[LDA] CdZnTe2 (space group P3m1): calculated energy band gap = 0.59 eV
[PBEsol] Cu3Ni3Cd2 (space group Pmmm), in the Pt3Ni3Cd2 lattice: Θ_D (elastic) = 293.6 K
[PBEsol] TaWS2Se2, sheet: average nearest-neighbour interatomic distance = 2.457 Å, thickness excluding van der Waals radii = 3.239 Å, lattice constant a = 3.294 Å, length of lattice vector b = 5.719 Å, mean bond length between the W site and its 6 nearest neighbours = 2.476 Å
[HSE06] In6AlAs6P (space group R3m), (0001)-plane biaxial strain: -2%: volume per atom = 26.4 Å³/atom
[PET-OMAD-S (machine-learned potential)] CuAsSe4 (space group C2/m), [100], [010] shear strain component = +5.4%: energy relative to the unstrained structure = -4.767 meV per atom, τ_shear = 0.210 GPa
[PET-OMat-S (machine-learned potential)] Ni5In2 (space group Cccm), ε_biax = +3% in the (001) plane, all other strains zero: energy relative to the unstrained structure = 22.22 meV per atom, mean in-plane normal stress in the tension-positive convention = 7.961 GPa
[SevenNet-0 (machine-learned potential)] RePt3 (space group P6_3/mmc): heat of formation = -0.10 eV atom⁻¹
[HSE06] Li3PuO4 (space group I4/mmm): total magnetic moment per atom = 0.38 Bohr magnetons per atom
[PET-OMat-S+D3(BJ) (machine-learned potential)] sodium octafluorotantalate (Na3TaF8) (space group C2/c), (100)-plane biaxial strain: +2%: volume per atom = 12.8 Å³/atom; vs experiment: unstrained Na3TaF8 (C2/c): volume = 12.42 Å³/atom (diffraction)
[BEEF-vdW] Ag2IrBr6 (space group R-3): calculated energy band gap = 0.00 eV
[PBEsol] GdNiGa4Ge2 (space group R-3m): heat of formation = -0.42 eV atom⁻¹
[vdW-DF] TlRbLi2Te2 (space group P4mm): calculated lowest direct bandgap = 1.788 eV